Calculated properties

thortveitite-type indium disilicate by HSE06 => calculated width of the largest electronic gap close to EF 4.710 eV, calculated energy separation between the highest filled and lowest empty states 4.710 eV
In2 Mo1 O8 Sn1 (#65), neutral Mo-on-In antisite (MoIn), supercell of 24 atoms by r2SCAN (remark: doubtful: the moment doesn't fit the electron count, so bands are partly filled on this k-mesh) => calculated width of the largest electronic gap close to EF 0.877 eV, calculated energy separation between the highest filled and lowest empty states 0.000 eV
La3 O3 S1 (#148), neutral S-site vacancy (VS), supercell of 28 atoms by HSE06 => calculated width of the largest electronic gap close to EF 2.778 eV, calculated energy separation between the highest filled and lowest empty states 0.733 eV
laurite (ruthenium disulfide), Cl incorporated on the S sublattice (ClS), 1 of 16 replaced by HSE06 => calculated width of the largest electronic gap close to EF 0.359 eV, calculated energy separation between the highest filled and lowest empty states 0.359 eV, maximum spin magnetic moment on a single atom 0.365 μB [lab value: undoped RuS2 (laurite, Pa-3): band gap = 1.4 eV (approximate value)]
Ag1 Cs4 I3 (#65), Hg incorporated on the Ag sublattice (HgAg), 1 of 4 replaced by HSE06 => calculated width of the largest electronic gap close to EF 1.863 eV, calculated energy separation between the highest filled and lowest empty states 0.501 eV, cell spin magnetic moment 1 μB, maximum spin magnetic moment on a single atom 0.314 μB
Cd7 Hg1 S7 Se1 (#8) by GW (G0W0 from r2SCAN) => calculated width of the largest electronic gap close to EF 1.510 eV, calculated energy separation between the highest filled and lowest empty states 1.510 eV
Mo3 Se6 Te2 W1 (#25), Sb incorporated on the Te sublattice (SbTe), 1 of 4 replaced by DD-RSH-CAM (remark: doubtful: a hybrid seldom loses a moment, so this one has probably kept a false state from its start) => calculated width of the largest electronic gap close to EF 0.838 eV, calculated energy separation between the highest filled and lowest empty states 0.000 eV, cell spin magnetic moment 0.000 μB, maximum spin magnetic moment on a single atom 0.000 μB
Bi1 Br1 O2 Sr1 (#11), Ti incorporated on the Bi sublattice (TiBi), 1 of 6 replaced by HISS => calculated width of the largest electronic gap close to EF 3.870 eV, calculated energy separation between the highest filled and lowest empty states 3.870 eV, cell spin magnetic moment 1 μB, maximum spin magnetic moment on a single atom 0.603 μB
Y2ScN3 (Cmc21), Cd substituting for Sc, 25% Cd by HSE06 (remark: doubtful: the moment doesn't fit the electron count, so bands are partly filled on this k-mesh) => calculated width of the largest electronic gap close to EF 1.783 eV, calculated energy separation between the highest filled and lowest empty states 0.000 eV, cell spin magnetic moment 0.750 μB, maximum spin magnetic moment on a single atom 0.172 μB
LaAlO3 (Imma), Ge substituting for Al, 12.5% Ge by r2SCAN+D3(BJ) (remark: doubtful) => calculated width of the largest electronic gap close to EF 4.074 eV, calculated energy separation between the highest filled and lowest empty states 0.000 eV [lab value: undoped LaAlO3 (perovskite, R-3c): band gap = 5.6 eV]
orthorhombic AgCNS (#58), Sn incorporated on the S sublattice (SnS), 1 of 8 replaced by HSE06 => calculated width of the largest electronic gap close to EF 1.520 eV, calculated energy separation between the highest filled and lowest empty states 0.000 eV [lab value: AgCNS (C2/c): band gap = 3.4 eV (powder, nanostructure, diffuse reflectance)]
Hf2 S4 Se2 Zr1 (#1) by rVV10 => calculated width of the largest electronic gap close to EF 0.738 eV, calculated energy separation between the highest filled and lowest empty states 0.738 eV
As3 Ga6 N1 P2 (#6), O incorporated on the N sublattice (ON), 1 of 4 replaced by HSE06 => calculated width of the largest electronic gap close to EF 0.212 eV, calculated energy separation between the highest filled and lowest empty states 0.000 eV
Al1 Ga1 In1 N4 Sc1 (#6), Ti incorporated on the Sc sublattice (TiSc), 1 of 4 replaced by PBEsol => calculated width of the largest electronic gap close to EF 1.808 eV, calculated energy separation between the highest filled and lowest empty states 0.000 eV
Sr2ScRuO6 (R-3), F substituting for O, 1 in 18 by HISS (remark: not the ground state; doubtful: the cell isn't fully relaxed) => calculated width of the largest electronic gap close to EF 2.097 eV, calculated energy separation between the highest filled and lowest empty states 2.097 eV, cell spin magnetic moment 8 μB, maximum spin magnetic moment on a single atom 1.928 μB
potassium niobate (#38), Sr incorporated on the K sublattice (SrK), 1 of 6 replaced by HSE06 => calculated width of the largest electronic gap close to EF 2.969 eV, calculated energy separation between the highest filled and lowest empty states 0.000 eV
InGaZnO4 (R3m), Mn substituting for In, 1 in 7 by r2SCAN => calculated width of the largest electronic gap close to EF 1.069 eV, calculated energy separation between the highest filled and lowest empty states 0.773 eV [lab value: undoped InGaZnO4 (R-3m): band gap = 3.27 eV (powder, optical gap)]
Ag6 Ge1 O8 S1 (#141) by r2SCAN0 (remark: doubtful) => calculated width of the largest electronic gap close to EF 1.729 eV
Al1 As7 Ga3 In3 (#8), Fe incorporated on the Ga sublattice (FeGa) (site 2 of 3), 1 of 9 replaced by HSE06 => calculated width of the largest electronic gap close to EF 0.927 eV, calculated energy separation between the highest filled and lowest empty states 0.927 eV, cell spin magnetic moment 5 μB, maximum spin magnetic moment on a single atom 3.750 μB
K2RuBr6 (C2/m), neutral Br vacancy (2-fold site), 36-atom cell by HSE06 (remark: doubtful) => calculated width of the largest electronic gap close to EF 0.420 eV
Ag1 Ca2 F8 La1 (#139), Y incorporated on the Ca sublattice (YCa), 1 of 4 replaced by AM05 => calculated width of the largest electronic gap close to EF 3.090 eV, calculated energy separation between the highest filled and lowest empty states 0.000 eV
GaAl7P3As5 (Pm) by HSE06 => calculated width of the largest electronic gap close to EF 2.090 eV, calculated energy separation between the highest filled and lowest empty states 2.090 eV
chalcopyrite cadmium tin phosphide (#122), Ag incorporated on the Cd sublattice (AgCd), 1 of 8 replaced by HSE06 => calculated width of the largest electronic gap close to EF 1.075 eV, calculated energy separation between the highest filled and lowest empty states 0.000 eV [lab value: undoped CdSnP2 (I-42d): band gap = 1.2 eV]
GaAl3N3P (Pm), Cd substituting for Ga, 1 in 4 by HSE06 (remark: doubtful) => calculated width of the largest electronic gap close to EF 0.865 eV, cell spin magnetic moment 0.000 μB, maximum spin magnetic moment on a single atom 0.000 μB
cristobalite-like germanium diselenide (#122) by HSE06 => calculated width of the largest electronic gap close to EF 2.271 eV, calculated energy separation between the highest filled and lowest empty states 2.271 eV [lab value: GeSe2 (amorphous): optical gap = 2.2 eV (optical absorption)]
sodium hexafluorotitanate (#162), neutral native Na interstitial (Na_i), supercell of 27 atoms by SOGGA => calculated width of the largest electronic gap close to EF 4.997 eV, calculated energy separation between the highest filled and lowest empty states 0.000 eV
Al1 Cu2 In1 O4 (#44), Ga incorporated on the In sublattice (GaIn), 1 of 4 replaced by HSE06 => calculated width of the largest electronic gap close to EF 2.579 eV, calculated energy separation between the highest filled and lowest empty states 2.579 eV
Cs2 F4 O2 W1 (#12), N incorporated on the O sublattice (NO), 1 of 8 replaced by r2SCANh => calculated width of the largest electronic gap close to EF 2.326 eV, calculated energy separation between the highest filled and lowest empty states 2.326 eV, cell spin magnetic moment 1 μB, maximum spin magnetic moment on a single atom 0.682 μB
strontium aluminum niobate (#225), Ni incorporated on the Al sublattice (NiAl), 1 of 4 replaced by PBEsol => calculated width of the largest electronic gap close to EF 0.733 eV, calculated energy separation between the highest filled and lowest empty states 0.000 eV
Al7 As4 In1 P4 (#6), Te incorporated on the P sublattice (TeP) (site 2 of 4), 1 of 16 replaced by r2SCAN => calculated width of the largest electronic gap close to EF 1.883 eV, calculated energy separation between the highest filled and lowest empty states 0.000 eV
davemaoite (calcium metasilicate) (#221) by DD-PBE0 => calculated width of the largest electronic gap close to EF 6.905 eV, calculated energy separation between the highest filled and lowest empty states 6.905 eV
H6 Hf1 K2 (#189), Cs incorporated on the K sublattice (CsK), 1 of 12 replaced by PBEsol => calculated width of the largest electronic gap close to EF 3.591 eV, calculated energy separation between the highest filled and lowest empty states 3.591 eV